Calculated properties

Calculations on lithium manganese borate (LiMnBO3) (P-6) with DFT-HSE06 (remark: not the ground state) yield a computed widest gap near the Fermi level of 3.874 eV, a computed gap between filled and empty levels of 3.874 eV and a largest spin moment on one atom of 4.347 μB.
Measurements on MgZn2O3 (alloy, P63mc) find a band gap of 3.99 eV (film, optical transmission). With DFT-HSE06, we obtain for a neutral Mg vacancy in MgZn2O3 (Pmn21) (48-atom cell) a computed widest gap near the Fermi level of 2.244 eV, a computed gap between filled and empty levels of 0.161 eV, a net spin moment of the cell of 2 μB and a largest spin moment on one atom of 0.424 μB.
In the lab, undoped SrSnO3 (Pnma) shows a band gap of 3.93 eV. Calculations on Ba replacing Sr in orthorhombic strontium stannate (Pnma) (1 in every 8 substituted) with DFT-r2SCAN yield a computed widest gap near the Fermi level of 2.490 eV and a computed gap between filled and empty levels of 2.490 eV.
Calculations on AlIn2P3 (P21) with SCAN0 yield a computed widest gap near the Fermi level of 3.036 eV and a computed gap between filled and empty levels of 3.036 eV.
With DFT-HSE06, we obtain for Cu2CrSe4 (P-42m) a computed widest gap near the Fermi level of 0.843 eV and a computed gap between filled and empty levels of 0.843 eV.
Calculations on a neutral Cs vacancy in CrCsSe2 (R-3m) (supercell of 52 atoms) with RS-DDH yield a computed widest gap near the Fermi level of 1.321 eV, a net spin moment of the cell of 38 μB and a largest spin moment on one atom of 3.245 μB.
With WC, we obtain for a free-standing 2D crystal of Li2TeI6 a computed widest gap near the Fermi level of 2.069 eV and a computed gap between filled and empty levels of 2.069 eV.
Calculations on a neutral In vacancy (next to 1 Ga and 3 S) in In2GaSe2S (P3m1) (36-atom cell) with HSE06+D3(BJ) yield a computed widest gap near the Fermi level of 0.810 eV and a computed gap between filled and empty levels of 0.000 eV.